First-principles data

zinc blende ZnO, under uniaxial strain of +2.4% in the [110] direction / GW (G0W0@PBE) / computed smallest direct gap: 1.734 eV; vs experiment: unstrained ZnO (zinc blende, F-43m): band gap 3.27 eV
AlPO$_{4}$ (I$\bar{4}$, #82) / DFT-PBEsol / volume: 16 Å³ per atom; vs experiment: AlPO4 (P3121): volume 12.86 Å³/atom (diffraction)
rock salt NaI / DFT-PBEsol / shear modulus (Hill average): 9.24 GPa / Young's modulus (Hill average): 23.53 GPa / elastic constant C11: 36.65 GPa / elastic constant C12: 7.66 GPa / elastic constant C44: 6.78 GPa; vs experiment: shear modulus 8.4 GPa, Young's modulus 22 GPa, C11 30.35 GPa (NaCl type, single crystal, 298 K, adiabatic), C12 8.8 GPa (NaCl structure, single crystal, 298 K, adiabatic, ultrasonic), C44 7.37 GPa (single crystal, 293 K, ultrasonic)
TiAl (P$\bar{6}$m2, #187), 3/3 superlattice / DFT-PBEsol / computed band gap: 0.0 eV; vs experiment: TiAl (P4/mmm): band gap 0 eV (metallic, no gap)
BaSi$_{2}$ (R$\bar{3}$m, #166) / DFT-PBEsol / volume: 26 Å³ per atom; vs experiment: BaSi2 (P-3m1): volume 25.20 Å³/atom (diffraction)
Mg4Ag3AuSb4 (P-43m) / LAK / density of states within about 0.4 eV of the Fermi level: 0.107 states/eV per atom
LaZn (Pm-3m), -1% biaxial strain in the (110) plane / PET-OMat-S (machine-learned potential) (remark: without LO-TO splitting) / highest zone-center phonon: 120 cm⁻¹
rock-salt SrTe (Fm-3m), -1.2% biaxial strain in the (110) plane / PBEsol on HSE06 bands + SOC / electron mobility at 300 K (mean over directions): 76.11 cm²/(V s) / electron mobility at 300 K (in the strained plane, on average): 76.08 cm²/(V s) / electron mobility at 300 K (normal to the strained plane): 76.16 cm²/(V s) / hole mobility at 300 K (mean over directions): 62.72 cm²/(V s) / hole mobility at 300 K (in the strained plane, on average): 68.30 cm²/(V s) / hole mobility at 300 K (normal to the strained plane): 51.55 cm²/(V s)